Computed values

* carlinite (Tl2S): OFR2 cell length a 12.207 Å, c 18.145 Å [lab value: a = 12.15, c = 18.19 Å (diffraction)]
* Nb2CAs MAX phase [P63/mmc]: rev-vdW-DF2 (remark: without LO-TO splitting) maximum zone-center phonon frequency (no LO-TO splitting) 612 cm^-1
* cubic Laves phase Co2Ta: revPBE+D3 average volume per atom 12.2 Å³ per atom [lab value: volume 12.59 Å³/atom (diffraction)]
* triclinic WCuO4: rev-vdW-DF2 theoretical direct gap E_g^dir 0.60 eV
* tetragonal TlSe [I4/mcm]: hybrid DFT (HSE06) cell length a 8.182 Å, c 7.072 Å [lab value: a = 8.036, c = 7.014 Å (TlSe type (tI16))]
* ZnY2BaO5 [Pnma]: DFT (LDA) average volume per atom 13.1 Å³ per atom [lab value: volume 13.81 Å³/atom (diffraction)]
* NaCl-type BaSe: vdW-DF3-opt2 ν_TO(Γ) 109 cm^-1 [lab value: zone-centre TO phonon 100 cm⁻¹]
* BiPdEr [F-43m]: RPBE average volume per atom 25.7 Å³ per atom
* TaCl5 [C2/m]: r²SCANh theoretical energy band gap 3.88 eV
* LiH [Fm-3m], on the r2SCAN structure: LC-ωPBE theoretical direct gap E_g^dir 8.93 eV
* CuBa2TeO6 [C2/m]: PBE+D3 (remark: the highest polar mode's) ν_TO(Γ) 641 cm^-1
* Heusler Co2TiSn [Fm-3m]: B3LYP magnetic moment 0.50 μB per atom [lab value: saturation moment per atom 0.482 μB (L2_1)]
* EuK2GeSe5 [P21/c]: DFT (r2SCAN) local spin moment on Eu 6.84 μ_B
* ThBa3Se7 [Imm2], lattice parameters and atomic positions from r2SCAN+rVV10: r²SCANh theoretical direct gap E_g^dir 1.77 eV
* ZnErCsTe3 [Cmcm]: r²SCAN0 cell length a 4.388 Å, unit-cell edge length b 17.073 Å, c 11.614 Å [lab value: a = 4.36, b = 16.706, c = 11.534 Å (153 K, diffraction, on the paper's own axes)]
* orthorhombic W3Al2O12: B3LYP (remark: the highest polar mode's) ν_TO(Γ) 1050 cm^-1
* CdDyCsSe3 [Cmcm]: r²SCANh average volume per atom 31.9 Å³ per atom [lab value: volume 31.00 Å³/atom (153 K, diffraction)]
* Bi3(TeO6)(BO3) [P63]: HSE06, corrected for spin-orbit coupling enthalpy of formation -1.30 eV/atom
* InYO3 [P63cm]: r²SCAN+D3 average volume per atom 13.9 Å³ per atom [lab value: volume 13.86 Å³/atom (diffraction)]
* AlB2-type LuB2 [P6/mmm]: r²SCAN+rVV10 enthalpy of formation -0.80 eV/atom
* KCN [Pmmn]: revPBE+D3 cell length a 4.216 Å, unit-cell edge length b 6.206 Å, c 5.352 Å [lab value: a = 4.192 Å (5 K, neutron powder diffraction, on the paper's own axes)]
* MnFe2Si [Fm-3m]: PET-OMat (a learned potential that was trained on PBE), at its own relaxed structure and not DFT's enthalpy of formation -0.34 eV/atom
* half-Heusler CoHfSb: vdW-DF3-opt2 cell length a 6.025 Å [lab value: a = 6.038 Å]
* BiTeCl [P63mc], on the r2SCAN+rVV10 structure: G0W0 from HSE06 theoretical direct gap E_g^dir 2.22 eV [lab value: band gap 0.7 eV (polar hexagonal layered, optical spectroscopy)]